Calculated properties

According to GGA-PBEsol, TaNbP2 [Fmm2] has a density of 8.963 g/cc, a ⟨d_NN⟩ of 2.521 Å, a lattice constant a of 6.639 Å, a b lattice parameter of 13.16 Å and a cell parameter along the c axis of 11.40 Å. According to GGA-PBEsol, L10 iron platinum [P4/mmm] (+0.5% biaxial strain in the (001) plane) has a lattice constant a of 2.699 Å, a cell parameter along the c axis of 3.698 Å, a density of 15.47 g/cc, a ⟨d_NN⟩ of 2.657 Å, a minimum first-shell coordination distance d_min of Pt of 2.657 Å and a distance from platinum to the furthest atom in its first coordination sphere of 2.699 Å. Experiment gives unstrained FePt (P4/mmm) a = 2.724, c = 3.72 Å (X-ray diffraction). Experiment gives unstrained FePt (tetraferroplatinum, tetragonal, P4/mmm) a density of 15.16 g/cm³. At the PBE+D3 level, Bi1 Ca6 Na2 O12 Sb1 [R-3] shows an orientationally averaged effective hole mass (harmonic average) of 2.379 m_0. At the GGA-PBEsol level, Li2CdSnPb2 [R3m] shows a DOS near E_F (about ±0.2 eV) of 0.332 states/eV per atom. At the MACE-MPA-0 (machine-learned potential) level, phi-AgIn₂ (+1.2% biaxial strain in the (100) plane) shows a mean atomic volume of 23.5 Å³/atom. In experiments on unstrained AgIn2 (I4/mcm), the volume is 22.17 Å³/atom (diffraction). According to GGA-PBEsol, In1 O3 Sc1 [P6₃/mmc] (on the lattice of InGaO3) has an ε_s of 14.7. At the r²SCAN level, marcasite-type ruthenium diphosphide (+1% uniaxial strain along [100]) shows a lattice constant a of 5.162 Å, a b lattice parameter of 5.887 Å, a cell parameter along the c axis of 2.886 Å, a density of 6.172 g/cc, a ⟨d_NN⟩ of 2.280 Å and a minimum first-shell coordination distance d_min of Ru of 2.358 Å. As measured, RuP2 (Pnnm) has a = 5.117, b = 5.891, c = 2.871 Å (diffraction, on the paper's own axes). As measured, unstrained RuP2 (loellingite, Pnnm) has a density of 6.26 g/cm³ (298 K). According to LDA, CdHgS2 [P3m1] (+2% uniaxial strain along [11-20]) has a strain-induced change in total energy of 1.378 meV per atom and a σ_uniaxial (tensile > 0) of 0.917 GPa. According to GGA-PBE, N3 Sc2 Y1 [C2/m] (+1% biaxial strain in the (100) plane) has a strain-induced change in total energy of 2.981 meV per atom and an average in-plane stress (σ_xx + σ_yy)/2 (tensile > 0) of 4.053 GPa. According to MACE-MPA-0 (machine-learned potential), Ge1 Ni2 Si1 Zr2 [Pmn2₁] (remark: without LO-TO splitting) has a highest-frequency Γ mode without LO–TO splitting of 355 1/cm. At the LDA level, beta-HGaO₂ shows an average electron effective mass of 0.29 m_0. At the PBE+D3(BJ) level, Mo1 Re1 Se8 W2 [P3m1] (-0.75% biaxial strain in the (10-10) plane) shows a cell parameter along the c axis of 25.19 Å, a density of 9.172 g/cc, a ⟨d_NN⟩ of 2.524 Å, a minimum first-shell coordination distance d_min of Re of 2.518 Å, a distance from rhenium to the furthest atom in its first coordination sphere of 2.528 Å and a (10-10) out-of-plane strain of 0.197 %. At the GGA-PBEsol level, C1 Si1 Ta2 [R-3m] shows a DOS near E_F (about ±0.2 eV) of 0.645 states/eV per atom and a ⟨v_F⟩ of 5.169 10⁵ m/s. At the PBE+D3 level, Cd1 Mg1 O6 Sn2 [R3] shows a calculated lowest direct bandgap of 1.768 eV. According to PET-OMat-S (machine-learned potential), Ca1 Ce1 O6 Ru2 [R32] (at 2 GPa) has a mean atomic volume of 11.7 Å³/atom. At the MACE-MPA-0 (machine-learned potential) level, Al1 Fe1 La2 O6 [P4/mmm] shows a wavenumber of the lowest-lying optical phonon at the Brillouin zone centre (negative if imaginary) of 47.78 1/cm. According to GGA-PBE, Cd2HgS2Se [P3m1] (+0.8% biaxial strain in the (0001) plane) has a lattice constant a of 4.311 Å, a cell parameter along the c axis of 20.79 Å, a density of 5.642 g/cc, a ⟨d_NN⟩ of 2.613 Å, a minimum first-shell coordination distance d_min of Cd of 2.580 Å and a distance from cadmium to the furthest atom in its first coordination sphere of 2.695 Å. According to GGA-PBE, a two-dimensional (2D) nanosheet of Bi1 Cl1 Fe2 has a magnetic moment of 1.27 μB/atom. According to rev-vdW-DF2, La3FeAl2O9 [Cmmm] has a magnetic moment of 0.08 μB/atom. According to r²SCAN, KH2PO3Te [Cm] (+2.4% uniaxial strain along [010]) has a distance from hydrogen to the furthest atom in its first coordination sphere of 1.015 Å and an avg. transverse strain ε_T of -0.728 %. According to PET-OMat-S (machine-learned potential), S4 Ta1 Ti1 [P-6m2] (remark: doubtful: it includes the strain energy of another functional's geometry) has a ΔE_f of -1.08 eV/atom. According to PBE+D3(BJ), 3R-molybdenum disulphide [R3m] (+0.5% biaxial strain in the (0001) plane) has a (0001) out-of-plane strain of -0.267 %. According to r2SCAN+D3(BJ), As1 In2 P1 [P-4m2] has a mean atomic volume of 26.7 Å³/atom. According to GGA-PBE, Mo2 P4 Ta1 W1 [Cm] (-2% biaxial strain in the (100) plane) has a DOS near E_F (about ±0.2 eV) of 0.472 states/eV per atom, a strain-induced change in total energy of 18.72 meV per atom and an average in-plane stress (σ_xx + σ_yy)/2 (tensile > 0) of -10.38 GPa.